HSE06 hybrid DFT run on ScGaN2 (P4/mmm) finished: calculated band gap = 0.67 eV
LAK run on BiMn2VO7 (Cm), +2% biaxial strain in the (001) plane, other dimensions held finished: calculated band gap = 0.79 eV
DFT (PBE) run on Pb2CdAs2 (Cmc21), +3% shear, axes [100] and [001] finished: calculated band gap = 0.39 eV
revTPSS run on AgAu4Pd (P-6m2) finished: calculated band gap = 0.00 eV
r2SCAN meta-GGA run on CuSrLaTeO6 (F-43m) finished: calculated band gap = 0.00 eV
revTPSS run on MnGe2 (I4/mcm) finished: calculated band gap = 0.00 eV
HSE06 hybrid DFT run on YSc2Ga3N6 (P3m1), pressurized to 9 GPa finished: calculated band gap = 1.73 eV
GW (G₀W₀@PBE) run on rhombohedral GeSe (R3m) finished: calculated band gap = 0.58 eV; vs measured: GeSe (Pnma): band gap 1.0 eV (single crystal, optical absorption)